| formula | symmetry | case | functional | remark | result | experiment |
|---|---|---|---|---|---|---|
| zinc-blende GaN | F-43m | uniaxial strain ∥ [111]: +2.25% | PET-OMat-S (machine-learned potential) | - | energy relative to the unstrained cell 5.957 meV/atom; uniaxial stress, positive in tension 7.350 GPa | - |
| ZnPt3CaSr | R3m | - | HSE06 hybrid DFT | - | theoretical band gap 0.00 eV | - |
| Nb5TaS6 | P-31m | biaxial ε_∥ = +2%, (0001) plane | DFT (PBEsol) | without LO-TO splitting | top optical phonon 386 cm-1 | - |
| ordered Mg0.5Zn0.5O | P3m1 | periodic 3/3 multilayer | PET-MAD-S 1.6 (machine-learned potential) | - | volume 11.8 Å³/atom | - |
| Sc2SbSe | P-6m2 | - | optPBE-vdW | - | density of states within about 0.2 eV of the Fermi level 0.507 states/eV per atom; mean Fermi velocity 3.932 10⁵ m/s | - |
| AlIrF6 | R-3 | - | DFT (PBEsol) | doubtful: two programs disagree under PBEsol | thermal expansion coefficient along the c axis at 300 K 7.294 10⁻⁶/K | - |
| MgBa | Cmcm | - | DFT-LDA | - | density of states within about 0.2 eV of the Fermi level 0.964 states/eV per atom; mean Fermi velocity 3.000 10⁵ m/s | - |
| SnInSb2 | R-3m | - | HSE06 hybrid DFT | without LO-TO splitting | top optical phonon 123 cm-1 | - |
| BeO | F-43m | - | HSE06 hybrid DFT | - | theoretical smallest direct gap 9.483 eV | BeO (wurtzite, P63mc): band gap = 10.6 eV |
| ZrSe2 | R-3m | - | rVV10 | - | theoretical band gap 0.24 eV | ZrSe2 (1T, P-3m1): band gap = 1.2 eV |
| Pb2Ge7Si | Cm | - | LDA+SOC | - | density of states within about 0.4 eV of the Fermi level 0.122 states/eV per atom | - |
| Hg4ZnMgS5Se | Cm | - | DFT (PBEsol) | - | energy of formation -0.48 eV/atom | - |
| CdMgC2N4 | R-3m | periodic 2/2 multilayer | vdW-DF | - | volume 12.9 Å³/atom | - |
| Cu2HgZrSe2Te2 | Fmm2 | +2% biaxial strain in the (100) plane | WC | - | theoretical smallest direct gap 0.369 eV | - |
| RbIrF6 | R-3m | - | SevenNet-0 (machine-learned potential) | without LO-TO splitting | top optical phonon 598 cm-1 | - |
| AlPdMg4 | I422 | - | HSE12s+SOC | - | theoretical band gap 0.00 eV | - |